Calculations on the (110) facet of intermetallic WMn$_{2}$Al (Fm$\bar{3}$m) (4.1 Å thick layer) with DFT-r2SCAN (remark: doubtful) yield a work function of 4.92 eV.
Calculations on a beryllium-on-tin substitution (Be$_{Sn}$) in intermetallic RuSn$_{2}$ (I4/mcm) (1-in-16 replacement) with DFT-PBEsol yield a density of states within about 0.4 eV of the Fermi level of 0.657 states/eV per atom.
Calculations on the (110) surface of Ti3V2N4 (C2/m) (11.1 Å film) with DFT-HSE06 (remark: doubtful: it includes the strain energy of another functional's geometry) yield a surface energy of 3.16 J/m².
With r²SCAN+D3(BJ), we obtain for the (100) facet of titanium nitride Ti$_{4}$N$_{3}$ (I4/mmm) (10.4 Å thick layer) a work function of 2.98 eV.
With vdW-DF2, we obtain for the (001) facet of Cu3Ti-type Cu$_{3}$Sn (9.6 Å thick layer) (remark: doubtful: it includes the strain energy of another functional's geometry) a surface energy of 0.29 J/m².
With DFT-HSE06, we obtain for the (100) surface of Ba2ThS6 (P42/nmc) (8.2 Å film) a calculated smallest direct gap of 1.831 eV. When bulk Ba2ThS6 (P42/nmc) is measured, the band gap is 2.46 eV (optical measurement).
Calculations on an iron-on-cobalt substitution (Fe$_{Co}$) (13-fold site) in intermetallic Ti$_{3}$Co$_{2}$ (P4/mmm) (1-in-16 replacement) with DFT-r2SCAN (remark: doubtful) yield a substitution energy of 0.39 eV.
Calculations on the (11$\bar{2}$0) facet of beryllium zinc selenide BeZn$_{3}$Se$_{4}$ (R3m) (3.9 Å thick layer) with DFT-r2SCAN yield a surface energy of 0.32 J/m².
With DFT-HSE06, we obtain for the (11$\bar{2}$0) facet of lanthanum lutetium scandium oxide La$_{2}$LuScO$_{6}$ (P3m1) (5.6 Å thick layer) an electron affinity of 1.10 eV.
With DFT-HSE06, we obtain for a lutetium-on-yttrium substitution (Lu$_{Y}$) in yttrium copper arsenide Y$_{2}$CuAs$_{2}$ (P6$_{3}$/mmc) (1-in-12 replacement) a density of states within about 0.4 eV of the Fermi level of 0.274 states/eV per atom.
Calculations on the (110) facet of iron hafnium fluoride Fe$_{2}$HfF$_{8}$ (I$\bar{4}$2m) (7.0 Å thick layer) with HISS yield an ionization potential of 8.56 eV.
With DFT-HSE06, we obtain for Ga$_{5}$N$_{3}$As$_{2}$ (C2) a volume of 15.1 Å³ per atom.
Calculations on the (100) facet of intermetallic ScHfIr$_{2}$ (I4/mmm) (8.8 Å thick layer) with DFT-PBEsol yield a work function of 4.27 eV.
With DFT (LDA), we obtain for a neutral zirconium-site vacancy (V$_{Zr}$) in intermetallic ZrTiPd (P4/mmm) (54-atom host supercell) a density of states within about 0.4 eV of the Fermi level of 0.903 states/eV per atom.
With WC, we obtain for a neutral titanium-site vacancy (V$_{Ti}$) (site 2 of 3) in intermetallic Ti$_{5}$In$_{2}$ (C2/m) (28-atom supercell, Ti-rich conditions) (remark: doubtful: it includes the strain energy of another functional's geometry) a defect formation energy of 2.12 eV.
With DFT-HSE06, we obtain for the (001) surface of InTaO4 (C2/m) (13.2 Å film) an electron affinity of 5.45 eV.
Calculations on the iron cobalt gallium silicide FeCoGaSi (F$\bar{4}$3m) with PET-OMat-S (machine-learned potential) yield a bulk modulus of 200 GPa.
With MS-PBEl, we obtain for ordered In$_{0.4}$Al$_{0.6}$P$_{0.4}$As$_{0.6}$ (Imm2) a calculated widest gap near the Fermi level of 1.368 eV and a calculated gap between filled and empty levels of 1.368 eV.
With DFT-PBEsol, we obtain for the gadolinium palladium gallium silicide GdPd$_{2}$Ga$_{2}$Si (Cmmm) a net moment of 1.16 μB per atom.
Calculations on a (100) film of SrSiAs2O8 (about 12 Å thick (on the ordered crystal's own axes), with Se for the outermost O) with DFT-PBEsol yield a work function of 6.41 eV.
Calculations on intermetallic Ti$_{2}$TaRu$_{3}$ (Cmmm) with DFT-PBEsol yield an energy of formation of -0.61 eV per atom.
Calculations on a neutral O vacancy (site 5 of 5) in Ca2NiTe4O10Cl2 (P-1) (38-atom cell) with DFT-r2SCAN yield a net spin moment of the cell of 4 μB and a largest spin moment on one atom of 1.639 μB.
Calculations on the (11$\bar{2}$0) facet of hafnium zirconium niobium nitride Hf$_{2}$ZrNbN$_{4}$ (P$\bar{6}$m2) (4.6 Å thick layer) with DFT-r2SCAN yield a calculated band gap of 0.00 eV.
Calculations on a neutral Te vacancy (site 3 of 3) in In3GaTe4 (Pmmm) (32-atom cell, from the pure elements) with DFT (LDA) (remark: doubtful: it includes the strain energy of another functional's geometry) yield a defect formation energy of 1.72 eV.